Simulation summary

In the lab, Tl2CuI3 (Pnnm) shows a volume of 34.17 Å³/atom (diffraction). According to r²SCAN+rVV10, Tl2CuI3 in Cmcm (no spin) has an average volume per atom of 36.1 Å3/atom.
At the r²SCAN level, Be2BaCl6 in C2 shows a ρ of 2.87 g/cc, a decomposition energy (negative if stable) of 36 meV/atom and an E_coh of 3.99 eV atom⁻¹.
According to GGA-PBEsol, Sc3Al3Ge2Si in P-62m has a ρ of 4.18 g/cc and a DOS at E_F of 0.40 per eV per atom.
At the r²SCAN level, Pt2O3F2 in C2/m (remark: the magnetic order is undecided) shows a net magnetization of 0.05 Bohr magnetons per atom.
At the r²SCAN level, InZnNaTe3 in Cc shows an average volume per atom of 35.0 Å3/atom.
At the linear response in r²SCAN level, Tc2ZnSi2 in I4/mmm shows an EPC constant λ calculated with r2SCAN of 0.45.
At the HSE level, TlLiO2 in R-3m shows a calculated energy gap of 2.03 eV.
According to GGA-PBEsol, RhSr2LiH6 in P4/mmm has an average volume per atom of 10.7 Å3/atom.